Computed values

| compound | symmetry | system | lab value | method | remark | result |
|---|---|---|---|---|---|---|
| Cd3ZnS3Se | No. 6 | - | - | DFT (LDA) | - | heat of formation -0.7 eV/atom |
| Fe4Ag5 | No. 139 | - | - | DFT (LDA) | - | magnetic moment per atom 1.2 μB per atom |
| Rh2CuGe | P4/mmm | - | - | DFT-PBEsol | - | mean atomic volume 13 Å^3/atom |
| IrPt3Sn8 | Pm-3m | - | - | DFT (LDA) | doubtful: it includes the strain energy of another functional's geometry | mixing energy relative to PtSn2 and IrSn2 in the Fm-3m structure -16.66 meV atom⁻¹ |
| In3Ga3Sb4As2 | No. 156 | - | - | DFT-PBEsol | - | calculated band gap Eg 0.0 eV |
| Mo2RhNi | Pmmm | - | - | DFT (LDA) | - | electronic density of states near the Fermi level (within about 0.2 eV) 0.800 states/eV per atom; mean magnitude of the group velocity on the Fermi surface 3.639 10⁵ m/s |
| Nb2CuRh | C2/m | - | - | DFT-r2SCAN | - | ρ_calc 9.628 g/cm³; avg. NN distance rNN 2.742 Å; cell length a 9.690 Å; lattice constant b 5.529 Å; length of lattice vector c 7.601 Å; interaxial angle β in the conventional cell 116.5 deg |
| Al6Si5 | No. 167 | -2.4% biaxial strain parallel to (0001) | - | DFT-PBEsol | - | mean atomic volume 18 Å^3/atom |
| MgZn2S2Se | No. 119 | - | - | WC | - | heat of formation -0.9 eV/atom |
| Zr3Zn | No. 221 | - | - | DFT-PBEsol | - | mean atomic volume 20 Å^3/atom |
| KZn4P3 | No. 166 | - | volume = 20.19 Å³/atom (200 K, diffraction) | DFT-PBEsol | - | mean atomic volume 19 Å^3/atom |
| CuAgGe4P6 | Cm | - | - | vdW-DF2 | - | heat of formation 0.0 eV/atom |
| SrRhZn | No. 74 | - | - | DFT-HSE06 | doubtful: it includes the strain energy of another functional's geometry | heat of formation -0.4 eV/atom |
| ScGaAl2N4 | No. 111 | - | - | HSE06+BSE | - | BSE refractive index at 589 nm 2.426 |
| ordered In0.5Ga0.5N | No. 115 | - | - | DFT-PBEsol | - | transverse acoustic velocity vT in polycrystalline form 3.336 km s⁻¹; Debye temperature ΘD from the average sound velocity 467.9 K |
| TlBiS2 | R3m | on the lattice of TlBiSe2 | - | DFT-PBEsol | - | frequency of the lowest Γ-point optical mode (negative values denote imaginary frequencies) 34.54 cm⁻¹ |
| MnCu4In | No. 216 | +1% [110] uniaxial strain | - | DFT-r2SCAN | - | ρ_calc 8.491 g/cm³; avg. NN distance rNN 2.573 Å; shortest In–X distance (X in the first shell) 2.855 Å; maximum first-shell bond length around indium 3.005 Å; mean ε_trans -0.315 % |
| SeOF2 | No. 29 | - | - | HSE06+D3(BJ) | - | calculated band gap Eg 5.6 eV |
| Pd | - | +1.2% [110] uniaxial strain | unstrained Pd (Fm-3m): volume = 14.71 Å³/atom (diffraction) | DFT-r2SCAN | - | mean atomic volume 15 Å^3/atom |
| LiCo2IO6 | No. 146 | - | - | SevenNet-0 (machine-learned potential) | doubtful: it relaxed to a cell whose proportions differ from the given one's by over 8%; without LO-TO splitting | highest Γ-point phonon frequency 596 cm⁻¹ |
| Ti6Al2InN3 | No. 12 | - | - | DFT-r2SCAN | - | average bond length from In to its 12 closest atoms 2.953 Å; average bond length from Al to its 12 closest atoms 2.947 Å |
| Ti3Mn3IrRh2Sn3 | No. 44 | - | - | HISS+SOC | - | harmonic mean of the directional hole effective masses 0.503 m_e; mixing energy relative to TiMnRhSn and TiMnIrSn in the F-43m structure -0.421 meV atom⁻¹ |
| PtLiZn | No. 107 | - | - | PET-OMat-S (machine-learned potential) | without LO-TO splitting | highest Γ-point phonon frequency 409 cm⁻¹ |
| MnNi2Zn4 | No. 166 | - | - | DFT-HSE06 | doubtful | heat of formation -0.2 eV/atom |
| HfZrCo2As2 | No. 115 | - | - | BEEF-vdW | - | harmonic mean of the directional hole effective masses 1.255 m_e; modulus of rigidity (Hill average) 80.62 GPa; E_VRH 205.1 GPa; elastic tensor component C11 256.3 GPa; elastic tensor component C12 100.0 GPa |
| BeCdZn2Se4 | No. 8 | - | - | PET-MAD-S 1.6 (machine-learned potential) | - | heat of formation -0.8 eV/atom |
| La6P2Se3S | No. 5 | - | - | DFT-PBEsol | - | electronic density of states near the Fermi level (within about 0.4 eV) 0.465 states/eV per atom |
| NbCr2C2 | No. 166 | -0.75% [1-100] uniaxial strain | - | HISS | doubtful: this method may have relaxed the cell to another structure than the given one | mean atomic volume 10 Å^3/atom |
| 1T-PtS2 | - | [1-100], [0001] shear strain component = +3.38% | - | rev-vdW-DF2 | - | strain energy per atom 1.903 meV atom⁻¹; shearing stress 0.943 GPa |
| Sc2CSe | P63/mmc | - | - | DFT-HSE06 | without LO-TO splitting | highest Γ-point phonon frequency 613 cm⁻¹ |
| Mg2Sc6CO | Fm-3m | - | - | DFT-PBEsol | - | heat of formation -0.8 eV/atom |
| Zn4SnGeO8 | No. 216 | - | - | DFT (LDA) | - | calculated band gap Eg 1.0 eV |